DFT results

MgZn$_{2}$O$_{3}$ (I$\bar{4}$m2) (-1.5% equibiaxial strain in (110)) was studied in rigid-ion Morse (force field), where its volume equals 12 Å³ per atom.
Within GGA-PBEsol, AgAuCuNbTe$_{4}$ (P222) is found to have an electron effective mass of 0.85 electron masses.
As measured, MgSe (zincblende, F-43m) has a band gap of 4.0 eV. NiAs-type MgSe (P63/mmc) was studied in HSE06 hybrid DFT, where its calculated band gap equals 3.4 eV.
In experiments on NbO (Pm-3m) at ambient pressure, the volume is 12.44 Å³/atom (diffraction). Within GGA-PBEsol, NbO (Pm$\bar{3}$m) (at 2.5 GPa) is found to have a volume of 12 Å³ per atom.
ScSbO$_{4}$ (I4$_{1}$/a) was studied in HISS, where its calculated smallest direct gap equals 5.848 eV.
Within r2SCAN meta-GGA, Sr$_{2}$RuGa (R3m) (-0.75% equibiaxial strain in (0001)) is found to have a strain normal to the (0001) plane of 0.593 %.
ZrPbO$_{4}$ (I4$_{1}$/a) was studied in MS-PBEl, where its formation energy equals -2.0 eV per atom.
InGa$_{2}$Al$_{3}$Sb$_{6}$ (P3m1) was studied in DFT-LDA (remark: without LO-TO splitting), where its highest zone-center phonon equals 332 cm⁻¹.
TiRhAg (C2/c) was studied in PET-OMat-S (machine-learned potential) (remark: without LO-TO splitting), where its highest zone-center phonon equals 233 cm⁻¹.
CaBiO$_{2}$I (I4mm) (at the lattice parameters of PbBiO$_{2}$I) was studied in HSE06 hybrid DFT, where its onset of strong absorption (10 per μm) equals 3.850 eV, its reflectance at 589 nm equals 14.46 %, its refractive index at 589 nm equals 2.228, its extinction coefficient at 589 nm equals 0.000, its refractive index at 193 nm equals 2.647 and its extinction coefficient at 193 nm equals 1.292.
Within r2SCAN meta-GGA, NbIrGa (P-62m) is found to have a density of states within about 0.2 eV of the Fermi level of 0.359 states/eV per atom.
Within HSE06+BSE, LuTaO$_{4}$ (P2/c) ([010] axis strained uniaxially by +1.6%) (remark: doubtful) is found to have a binding energy of the lowest direct exciton of 1.073 eV, an energy of the lowest bright exciton of 5.192 eV and a refractive index at 589 nm with excitons of 2.178.
Within r2SCAN meta-GGA, NiRhAl2 (Fm-3m) is found to have a density of states within about 0.2 eV of the Fermi level of 0.597 states/eV per atom, a mean Fermi velocity of 4.979 10⁵ m/s, a Drude plasma energy (mean over directions) of 6.544 eV and a resistivity times mean free path, ρλ (mean over directions) of 7.469 10⁻¹⁶ Ω m².
Within r2SCAN meta-GGA, AgInC$_{4}$N$_{4}$ (P$\bar{4}$3m) is found to have a density of 2.067 g/cm³, a mean distance to the nearest neighbour of 1.362 Å, a lattice constant a of 6.403 Å and a mean distance from the In site to its 4 nearest neighbours of 2.152 Å.
InAl$_{2}$Sb$_{3}$ (I$\bar{4}$m2) was studied in MACE-MPA-0 (machine-learned potential) (remark: without LO-TO splitting), where its highest zone-center phonon equals 289 cm⁻¹.
LaRuRh2B (P4/mmm) was studied in r2SCAN meta-GGA, where its formation energy equals -0.5 eV per atom.
RbNa$_{2}$H$_{3}$ (Immm) was studied in r²SCAN+D4, where its mean electronic relative permittivity equals 2.768 and its long-wavelength refractive index (mean over directions) equals 1.664.
As measured, HgS (F-43m) has a volume of 25.05 Å³/atom (diffraction). Within r2SCAN meta-GGA, wurtzite HgS is found to have a volume of 26 Å³ per atom.
Within GGA-PBEsol, Pb5S2Te3 (C2/m) (remark: doubtful: it relaxed to a cell whose proportions differ from the given one's by over 8%) is found to have a hole mass (harmonic mean over directions) of 0.106 m_e, a shear modulus (Hill average) of 28.45 GPa, a Young's modulus (Hill average) of 71.78 GPa, a Poisson's ratio (Hill average) of 0.261 and a longitudinal speed of sound in a polycrystal of 3.280 km/s.
HfPt (P2$_{1}$/m) was studied in r2SCAN meta-GGA, where its density equals 16.63 g/cm³, its mean distance to the nearest neighbour equals 2.738 Å, its lattice constant a equals 3.383 Å, its lattice constant b equals 4.274 Å, its lattice constant c equals 5.431 Å and its β of the conventional cell equals 108.1 °.
Within r²SCAN+rVV10, AgCr$_{2}$BiCl$_{8}$ (I422) (remark: not the ground state) is found to have a magnetic moment of 0.7 μB per atom.
ordered Al$_{0.25}$Ga$_{0.75}$P (P3m1) was studied in DFT-LDA, where its calculated smallest direct gap equals 1.423 eV.
Within GGA-PBEsol, Na2TlSbSe4 (I-42m) (remark: without LO-TO splitting) is found to have a highest zone-center phonon of 245 cm⁻¹.
Within r2SCAN meta-GGA, Hf$_{3}$TaN$_{4}$ (P$\bar{6}$m2) is found to have a formation energy of -1.7 eV per atom.
Within r²SCAN+D3(BJ), MoSbBi (I4/mmm) is found to have a volume of 25 Å³ per atom.
TiNb$_{2}$Mo$_{3}$ (Amm2) was studied in HSE12s, where its volume equals 16 Å³ per atom.
HfSnO$_{4}$ (I4$_{1}$/amd) was studied in HSE06+BSE, where its refractive index at 589 nm with excitons equals 2.162.
MgCdZnTe$_{2}$Se (C2) was studied in AM05, where its formation energy equals -0.6 eV per atom.
Within GGA-PBEsol, Cu$_{2}$CaSiSe$_{4}$ (I$\bar{4}$2m) is found to have an elastic constant C13 of 53.21 GPa, an elastic constant C33 of 49.18 GPa, an elastic constant C44 of 10.08 GPa, a Poisson's ratio (Hill average) of 0.420, a longitudinal speed of sound in a polycrystal of 3.828 km/s and a transverse speed of sound in a polycrystal of 1.422 km/s.
Within GGA-PBEsol, Rb$_{2}$CaCl$_{2}$I$_{2}$ (I4/mmm) (+1% equibiaxial strain in (001)) is found to have a lowest optical phonon at the zone centre (negative if imaginary) of 30.24 cm⁻¹, a mean electronic relative permittivity of 3.007, a long-wavelength refractive index (mean over directions) of 1.734 and a birefringence (extraordinary less ordinary index) of 0.043.
Within GGA-PBEsol, Cs$_{2}$ZnCl$_{4}$ (I4/mmm) is found to have a hole mass (harmonic mean over directions) of 1.061 m_e, a shear modulus (Hill average) of 8.13 GPa, a Young's modulus (Hill average) of 21.37 GPa, an elastic constant C11 of 33.72 GPa and an elastic constant C12 of 9.74 GPa.
Ga$_{2}$S$_{2}$Se (Imm2) was studied in r2SCAN meta-GGA, where its formation energy equals -0.8 eV per atom.